Formula; Symmetry; System; experiment; Functional; Remark; Result
K3Ag3Sb2; R-3m, no. 166; -; -; HSE06; -; theoretical least direct gap 1.74 eV
Y3O3BrCl2; Pmmn, no. 59; -; -; HSE06; -; theoretical least direct gap 6.13 eV
YbHCl; P4/nmm, no. 129; -; -; r2SCAN; -; bulk modulus 49 GPa
Cu2ZnTcO6; P-1; -; -; r2SCAN; -; magnetic moment 0.10 μB per atom
Li2ZrF6; R-3, no. 148; -; Li2ZrF6 (P-31m): volume 11.12 Å³/atom (diffraction); HSE06+D3; -; volume 12.0 Å³ per atom
Cs2RbInCl6; R-3, no. 148; -; -; HSE06; -; theoretical band gap 5.28 eV
FeThTe; Pnma; no spin; -; r²SCAN+rVV10; -; volume 22.5 Å³ per atom
RbPbBiFe2S6; C2/m; -; -; r2SCAN; -; theoretical least direct gap 0.78 eV
TlBr; Cmcm, no. 63; -; TlBr (Pm-3m): volume 31.52 Å³/atom (diffraction); PBE; -; volume 36.7 Å³ per atom
scheelite-type SrMoO4; I41/a; -; density 4.662 g/cm³ (scheelite); r2SCAN; -; "density 4.69 g/cm³; energy above competing phases -256 meV/atom; cohesive energy 5.90 eV/atom"
NbCrB4; P6/mmm, no. 191; -; -; r2SCAN; -; formation energy -0.57 eV per atom
Na4CoO4; P21/c, no. 14; -; Na4CoO4 (triclinic, P-1): density 2.87 g/cm³ (directly measured, not X-ray density); r2SCAN; -; "density 2.92 g/cm³; energy above competing phases 31 meV/atom; cohesive energy 3.75 eV/atom"
UOs3Si2; P6/mmm; -; -; r2SCAN; the magnetic order is undecided; "largest atomic moment 2.13 μB; magnetisation 0.20 T; size of the spin polarisation at Fermi level 24 %; lead of parallel spins over the best other order 3 meV per magnetic atom"
A-site-ordered perovskite CaCu3Fe4O12; Im-3, no. 204; pH: 13; -; a Pourbaix diagram (r²SCAN+U, with tabulated energies of ions and oxides); -; "driving force to decompose in water at pH 13 and 1.6 V 0.00 eV per atom; share of its atoms other than O and H that dissolve or leave as gas at pH 13 and 1.6 V 0.0 %; volume of the solids with oxygen that it turns into at pH 13 and 1.6 V, over its own 0.0"
Ba3Re2O7; I4/mmm, no. 139; -; -; r²SCAN+rVV10; -; magnetic moment 0.00 μB per atom
Li2ZnGe3; P63mc, no. 186; -; -; PBE; -; magnetic moment 0.00 μB per atom